Simulation summary

Compound  Symmetry  Case  Functional  Remark  Result  observed
TaW2HfSe8  P-6m2  P substituting for Se (site 2 of 4), 4.17% P  PBE+D3(BJ)  -  D(E) averaged from about 0.4 eV below to about 0.4 eV above EF 0.346 states/eV per atom  -
Al1 Bi1 Ga1 O6 Sc1  R3, no. 146  -  WC  -  effective mass of electrons 0.65 m₀  -
ordered Zr0.5Ti0.5AsBr  P2/m, no. 10  two-dimensional crystal, 1L nanosheet  optB86b-vdW  doubtful: the k-mesh, or the interpolation on it, may be too coarse  D(E) averaged from about 0.2 eV below to about 0.2 eV above EF 0.325 states/eV per atom  -
Fe1 Ni1 Si4  R-3m, no. 166  Si_Ni^{0}, 24-atom cell, chemical potentials of the pure elements  GGA-PBE  -  formation energy E_f 2.20 eV  -
Hf2 S6 Zr1  C2/m, no. 12  two-dimensional crystal, thickness of 2 layers  HSE06@PBE  -  calculated minimum direct band gap 2.187 eV  -
Se1 Te1 W1  P63mc, no. 186  As_Se, 1 out of 8  PBE+D3(BJ)  -  substitution energy E_sub 1.28 eV  -
rhombohedral moly disulfide  -  two-dimensional crystal, thickness of 2 layers  DFT-LDA  doubtful  E_vac − E_VBM 5.49 eV  MoS2 (2H monolayer, P63/mmc): ionisation energy 6.02 eV (monolayer, UPS)
Al7 Cu1  C2/m, no. 12  Cu_Al^{0} (site 2 of 4), calculated in a cell of 32 atoms  r²SCAN  -  D(E) averaged from about 0.4 eV below to about 0.4 eV above EF 0.356 states/eV per atom  -
(110)-oriented ordered PbS0.5Se0.5 surface  P4/mmm, no. 123  thickness t = 12.0 Å  GGA-PBE  -  E_vac − E_VBM 4.25 eV  -
(110)-oriented rock-salt magnesium selenide surface  Fm-3m, no. 225  thickness t = 11.7 Å  LAK  doubtful: it includes the strain energy of another functional's geometry  surface energy γ 0.73 J/m^2  -
LaSi2TaO8  I-4m2  -  MACE-MPA-0 (machine-learned potential)  without LO-TO splitting  maximum zone-center phonon frequency (no LO-TO splitting) 1001 1/cm  -
ordered Ga0.5Al0.5As  P3m1, no. 156  -  r²SCAN  doubtful: it includes the strain energy of another functional's geometry  formation energy -0.54 eV atom⁻¹  -
W  -  (001) film, about 8 Å thick, with Ag for the outermost W  RPBE  -  work function φ 4.18 eV  -
Cu1 Th2  -  (101) surface slab, ~9 Å thick, outermost Cu replaced by Au  r²SCAN  -  work function φ 3.31 eV  -
K4ZnP2  R-3m  -  PBEsol+D3  -  calculated widest band gap in the vicinity of the Fermi level 0.930 eV; calculated highest occupied to lowest unoccupied eigenvalue gap 0.930 eV  -
Nb1 S3 Te1 W1  P3m1, no. 156  In_W, 1 out of 4  vdW-DF-cx  -  D(E) averaged from about 0.4 eV below to about 0.4 eV above EF 0.615 states/eV per atom  -
Al2 In1 N3  Cm, no. 8  V_In^{0} (site 1 of 2), calculated in a cell of 36 atoms  PBE+D3  -  net spin magnetisation per cell 3 μ_B; maximum site-projected spin moment 0.324 μ_B  -
(001)-oriented N1 Zr2 surface  P42/mnm, no. 136  thickness t = 8.2 Å  r²SCAN+rVV10  -  D(E) averaged from about 0.2 eV below to about 0.2 eV above EF 0.772 states/eV per atom  -
E-phase TiNiSi  -  Sn_Si, 1 out of 8  r²SCAN  -  D(E) averaged from about 0.4 eV below to about 0.4 eV above EF 0.503 states/eV per atom  -
α-cristobalite SiO2  P41212  -  HSE06@PBE  -  calculated band gap 7.33 eV  SiO2 (amorphous, fused silica): band gap 9.0 eV (298 K)
diiron trioxide (Fe2O3)  R-3c, no. 167  (0001) facet, thickness t = 8.8 Å  GGA-PBEsol  -  work function φ 3.74 eV  Fe2O3 (α, R-3c): work function 5.4 eV (single crystal, (0001) face, polished and annealed)
Ir2 Ti1 Zn1  Fm-3m, no. 225  -  GGA-PBE  -  cell parameter a 6.127 angstrom  -
Ge3 Si2 Sn7  P3m1, no. 156  -  PET-MAD-S 1.6 (machine-learned potential)  -  formation energy 0.10 eV atom⁻¹  -
(001)-oriented β-iron monoboride surface  -  thickness t = 6.0 Å  GGA-PBEsol  -  work function φ 4.63 eV  FeB (Pnma): work function 3.6 eV
Li2ZrMoO6  R3  -  GGA-PBE  -  cell parameter a 5.222 angstrom; unit-cell parameter c 14.03 angstrom; density ρ 4.466 g/cc; average nearest-neighbor distance 1.948 angstrom; average bond length from Li to its 3 closest atoms 2.084 angstrom  -
(11-20)-oriented Cd1 Sn1 Te2 surface  R-3m, no. 166  thickness t = 6.5 Å  DFT-LDA  -  work function φ 4.79 eV  -
mullite-type Bi2Al4O9  -  Cd_Bi, 1 out of 4  GGA-PBEsol  -  substitution energy E_sub 2.66 eV  -
CoNiAl2  P21  (001) surface, 4.6 Å film  r²SCAN  -  work function φ 4.23 eV  -
ordered La5Sn3I0.5Cl0.5  P-31m, no. 162  -  DFT-LDA  doubtful: it includes the strain energy of another functional's geometry  E_mix (ref. La5Sn3I and La5Sn3Cl, both P63/mcm) 4.265 meV atom⁻¹  -
Ag3 Mg1  -  (111) surface slab, approximately 7 Å thick  GGA-PBEsol  -  work function φ 4.32 eV  -
Ni3 W4  Fmm2, no. 42  -  GGA-PBE  -  D(E) averaged from about 0.4 eV below to about 0.4 eV above EF 0.834 states/eV per atom  -
TaWSe4  -  sheet  GGA-PBEsol  -  D(E) averaged from about 0.4 eV below to about 0.4 eV above EF 0.484 states/eV per atom  -